1. Cs4Au2AsBi in Amm2, neutral arsenic vacancy defect, supercell of 32 atoms: r²SCAN (remark: doubtful) cell spin magnetic moment 1 μB
2. RbNaPb2As2 (11-20) surface in P3m1, 4.3 Å thick film: HISS calculated Eg 1.3 eV
3. MgAgP in F-43m, neutral magnesium vacancy defect, 24 atoms per supercell, pure elements as reference: SOGGA11 (remark: doubtful) formation energy 2.6 eV
4. MgGeO3 in P21/m, sheet, 2 monolayers: PBEsol+D3(BJ) calculated Eg 3.5 eV [experiment: bulk MgGeO3 (Pbca): optical gap 5.68 eV (polycrystal, 295 K, diffuse reflectance)]
5. NbW5Mo2 in C2/m, neutral hydrogen in an interstitial position, supercell of 24 atoms: GAM DOS near EF (about ±0.4 eV) 0.417 states/eV per atom
6. Nb4V2Mo3 (11-20) surface in P-3m1, 4.5 Å thick film: vdW-DF-cx DOS near EF (about ±0.2 eV) 1.559 states/eV per atom
7. V5Au in P2/m: HISS+SOC DOS near EF (about ±0.4 eV) 0.572 states/eV per atom
8. ScZn2Ge in P4/mmm, neutral Sc vacancy, 32-atom cell, from the pure elements: LDA (remark: doubtful: it includes the strain energy of another functional's geometry) formation energy 3.2 eV
9. Ba2IrCu in R3m, copper-site platinum, substitution level 1/7: GGA-PBEsol DOS near EF (about ±0.4 eV) 0.676 states/eV per atom
10. La2CoCuO6 (11-20) surface in R-3, 8.2 Å thick film: r2SCAN+rVV10 (remark: doubtful) highest spin moment of any atom 2.200 μB
11. Ca4LaSe5, (001) film, slab thickness ca. 15 Å, Miller indices {100} referred to the underlying cubic lattice: SG4 vacuum work function 2.7 eV
12. Sc4In3N7 in Imm2, neutral hydrogen in an interstitial position, supercell of 28 atoms: LDA (remark: doubtful) cell spin magnetic moment 0.001 μB, highest spin moment of any atom 0.000 μB
13. Ba2AuO2I (11-20) surface in R-3m, 6.5 Å thick film: HSE06 surface energy per unit area 0.4 J m-2
14. La2ZnTiO6 (0 1 0) surface in P21/c, 5.6 Å thick film: r²SCAN conduction band minimum below the vacuum level 1.7 eV
15. GaAlCl4 in P21/c, chlorine-site oxygen (site 2 of 4), substitution level 1/16: r2SCAN+rVV10 (remark: doubtful: the result may have an error that comes from the set-up or the analysis) highest spin moment of any atom 0.205 μB
16. Mg2Rh in I4/mcm, magnesium-site silver, substitution level 1/16: GGA-PBEsol DOS near EF (about ±0.4 eV) 0.490 states/eV per atom
17. Y2Cu6Al in P-3m1: GGA-PBEsol (remark: without LO-TO splitting) highest phonon wavenumber at q = 0 (without LO–TO splitting) 310 cm⁻¹
18. GeCr2VSe4S2 in P1: r²SCAN (remark: doubtful: it includes the strain energy of another functional's geometry) GeCr2VSe6–GeCr2VS6 mixing energy (R3 endmembers as reference) 15.39 meV per atom
19. MgCr5Se8 in F-43m: HSE06 magnetization M 1.1 μ_B/atom
20. As2O3 in C2, sheet, 2 monolayers: rVV10 conduction band minimum below the vacuum level 2.6 eV
21. AuAg4 in I4/mmm: GGA-PBEsol ΔEf 0.0 eV per atom
22. Pt3AgCu4 in Pmm2: HSE03 mean atomic volume 14 Å³/atom
23. 1T-SiTe2, tellurium-site iodine, substitution level 1/36: PBEsol+D3(BJ) (remark: doubtful) DOS near EF (about ±0.4 eV) 0.417 states/eV per atom
24. YMo6Se8 in R-3: HISS DOS near EF (about ±0.4 eV) 0.261 states/eV per atom